DFT results

Formula; Space group; Case; Theory; Result; measured
YCuTe2; No. 156; -; r2SCAN, of the electrons alone, at long wavelengths; "optical birefringence 0.027; n 3.283"; -
Y2AlGe2; P4/mbm; -; r²SCAN; "width of the energy window where the principal components of Re ε differ in sign 0.00 eV; lightness L* 79; lowest principal plasma energy 3.03 eV; solar absorptance of a flat surface 47 %; plasmonic figure of merit −ε′/ε″ at 800 nm 0.00; R(800 nm) 49 %"; -
Sn2SbTe2; I4/m; -; r²SCAN; magnetic moment 0.00 μ_B/atom; -
CaMgPb; No. 129; -; GGA-PBE; "mass per unit volume 5.21 g/cm³; energy above the lowest-energy combination of other phases 17 meV/atom; cohesive energy 2.54 eV per atom; density of states at the Fermi level 0.20 per eV per atom"; -
Ba3ZrO5; Amm2; -; r²SCAN; "mass per unit volume 5.92 g/cm³; energy above the lowest-energy combination of other phases 15 meV/atom; cohesive energy 6.12 eV per atom"; -
Na2AuSb; Cmcm; -; an independent-particle absorption spectrum (r2SCAN+rVV10, shifted to HSE06's gap); "birefringence at 589 nm 2.487; refractive index at a wavelength of 589 nm 4.17; calculated absorption onset relative to the band gap 0.37 eV"; -
Mg2PdIn2; No. 99; -; r²SCAN; magnetic moment 0.00 μ_B/atom; -
HgIn; No. 166; -; GGA-PBEsol; magnetic moment 0.00 μ_B/atom; -
BaAg2SnAs; No. 107; -; r2SCAN+rVV10; calculated E_gap 0.00 eV; -
Cs2VOF5; No. 44; -; r2SCAN+rVV10; magnetic moment 0.00 μ_B/atom; -
LaNiP; P63/mmc; element: Ni; r2SCAN, with a core hole; "average Ni 2p3/2 core-electron binding energy (CEBE) in the core-hole approach 852.47 eV; largest Ni 2p3/2 core-level shift between any two sites 0.00 eV"; -
MnCl3; No. 144; -; r2SCAN+rVV10, averaged at 300 K; mean hole effective mass m_h* 1.81 mₑ; -
BaSrPb; Pnma; -; r2SCAN+rVV10; magnetic moment 0.00 μ_B/atom; -
Li7Cu4Si4; P-43m; -; r²SCAN; mean atomic volume 12.7 Å³ per atom; -
Cu3Ga5; I4/mcm; -; r²SCAN; "mass per unit volume 7.48 g/cm³; cohesive energy 3.14 eV per atom; density of states at the Fermi level 0.346 per eV per atom"; -
KBaTaO4; No. 107; -; DD-r2SCANH with spin-orbit coupling; calculated E_gap 4.58 eV; -
Li12ScF15; No. 12; -; r²SCAN; "elastic shear modulus 49 GPa; E-modulus 120 GPa"; -
GdY(PO4)2; No. 119; -; r²SCAN; formation energy per atom -3.27 eV per atom; -
CsCl-type NdZn; -; -; r²SCAN; mean atomic volume 24.7 Å³ per atom; volume 24.45 Å³/atom (diffraction)
Na6H2TeS; Fm-3m; -; r2SCAN+rVV10; "mass per unit volume 2.65 g/cm³; cohesive energy 2.50 eV per atom"; -
Ca2NCl; No. 166; -; r²SCAN; mean atomic volume 18.9 Å³ per atom; -
RbHClF; No. 31; -; r2SCAN, of the electrons alone, at long wavelengths; "n 1.433; optical birefringence 0.035"; -
Sr3GeN; No. 62; -; r2SCAN+rVV10; mean atomic volume 26.7 Å³ per atom; -
BaMgTa2O6; Fm-3m; wavelength: 633, thickness: 200; GGA-PBEsol; "lowest principal plasma energy 5.07 eV; ratio of the two largest principal plasma energies (smaller/larger) 1; energy width ΔE of the transparent range above the lowest plasmon resonance 2.18 eV; R(633 nm) 85 %; plasmonic figure of merit −ε′/ε″ at 633 nm 5.32; lightness L* 78"; -
AgBiF4; No. 141; -; the Bethe-Salpeter equation (on r2SCAN's bands); "S_1 exciton binding energy (BSE) 1.692 eV; energy of the first bright exciton relative to the lowest singlet exciton 1044 meV; total oscillator strength of the lowest bright exciton 0.49 per nm³; polarization-maximized oscillator strength of the lowest bright excitonic transition 0.7 per nm³; singlet–triplet energy gap ΔE_ST 356.4 meV"; -
SrHg4; No. 74; -; r2SCAN, from the optical spectrum; plasma frequency ω_p of the free electrons 5.02 eV; -
Sb2O2(CO3); No. 43; -; r²SCAN; magnetic moment 0.00 μ_B/atom; -
InHfS2; No. 166; -; r2SCAN+rVV10; "mass per unit volume 6.39 g/cm³; energy above the lowest-energy combination of other phases 76 meV/atom; cohesive energy 5.15 eV per atom; density of states at the Fermi level 0.45 per eV per atom"; -
ZrSiSb; No. 62; -; r2SCAN, for the best-conducting or the mean polarisation; energy ħω_pl of the lowest plasma resonance (highest-conductivity or mean polarisation) 17.41 eV; -
Cs3Na2TaO5; No. 15; temperature: 300; r²SCAN; "phonon thermal conductivity κ_ph in the direction where it is highest, from the Boltzmann equation with r2SCAN at 300 K 0.98 W m-1 K-1; average lattice thermal conductivity κ_L at 300 K without isotope scattering (Boltzmann transport equation, r2SCAN) 0.72 W m-1 K-1; four-phonon scattering rate of heat-carrying phonons normalized to their total rate at 300 K (Boltzmann equation, r2SCAN functional) 17 %; phonon MFP at 50% of cumulative κ_L at 300 K from the Boltzmann transport equation with r2SCAN 3.6 nm"; -
Na2BeSnS4; No. 121; -; r²SCAN; mean atomic volume 20.1 Å³ per atom; -
Ca4PdCd3; No. 123; -; phonons alone in PBEsol, at 300 K; electron mean free path at 300 K 9.1 nm; -